{"formula": "Al5PAs3Sb", "sg": "R3m", "xc": "PBEsol", "wavenumber of the lowest-lying optical phonon at the Brillouin zone centre (negative if imaginary) [cm-1]": 43.10}
{"formula": "Mn3Co6Ga2Sb", "sg": "P-3m1", "xc": "PBE", "enthalpy of formation [eV atom⁻¹]": -0.18}
{"formula": "fluorite-type CuAl2", "case": "-1% biaxial strain in the (001) plane", "xc": "r²SCAN+D4", "volume [A^3/atom]": 15.3, "measured": "unstrained CuAl2 (I4/mcm): volume 14.96 Å³/atom (diffraction)"}
{"formula": "rhombohedral NbTaLi2O6", "sg": "No. 148", "case": "+1.5% biaxial strain in the (0001) plane", "xc": "PBE", "me* [m_0]": 0.61}
{"formula": "siderite (FeCO3)", "sg": "R-3c", "case": "no spin", "xc": "LDA+U", "remark": "doubtful: it includes the strain energy of another functional's geometry", "relative energy vs. the run started from ferromagnetic order [meV per Fe atom]": 507.5}
{"formula": "Sn7ZnO8", "sg": "Pmm2", "case": "-1.5% biaxial strain in the (001) plane", "xc": "PBE+D3(BJ)", "hole effective mass (harmonic mean over directions) [m_0]": 1.677, "strain energy [meV atom⁻¹]": 4.302, "mean biaxial stress (tension positive) [GPa]": -2.497}
{"formula": "MgSiO3", "sg": "Pbcn", "case": "+1.2% biaxial strain in the (001) plane", "xc": "LDA", "first-shell Si bond distance (max.) [Å]": 1.668, "εzz (z normal to the (001) plane) [%]": -0.713}
{"formula": "rhombohedral TiHfCd2O6", "sg": "No. 146", "xc": "mBJ", "hole effective mass (harmonic mean over directions) [m_0]": 1.661}
{"formula": "monoclinic SiGe", "sg": "No. 8", "xc": "PBEsol", "volume [A^3/atom]": 21.9}
{"formula": "cubic PdSi", "sg": "No. 198", "xc": "PBEsol", "volume [A^3/atom]": 14.0, "measured": "PdSi (Pnma): volume 14.51 Å³/atom (diffraction)"}
{"formula": "monoclinic Al2GaPAs2", "sg": "No. 8", "case": "on the lattice of InAl2PAs2", "xc": "PBEsol", "calculated energy band gap [eV]": 1.21}
{"formula": "C14 Laves phase Fe2Ti", "xc": "r2SCAN", "remark": "doubtful", "density of states within about 0.4 eV of the Fermi energy [states/eV per atom]": 0.634, "spin polarization near EF [%]": -15.04, "max. atomic spin moment ms [μB]": 2.497, "measured": "ordered moment 1.4 μB (for Fe, the largest, on the 6h site, at 4 K)"}
{"formula": "trigonal Mo2S3Se", "sg": "No. 156", "xc": "LDA", "volume [A^3/atom]": 17.7}
{"formula": "MoSeTe", "case": "sheet, +1.5% biaxial strain in its plane", "xc": "PBEsol", "strain energy [meV atom⁻¹]": 5.428, "avg. in-plane σ2D (tension > 0) [N/m]": 1.835}
{"formula": "orthorhombic AlGaAsSb", "sg": "No. 25", "xc": "PW91", "volume [A^3/atom]": 26.7}
{"formula": "cubic NiSi2", "sg": "No. 225", "case": "-3% uniaxial strain along [001]", "xc": "GFN1-xTB (tight binding)", "wavenumber of the lowest-lying optical phonon at the Brillouin zone centre (negative if imaginary) [cm-1]": 160.2}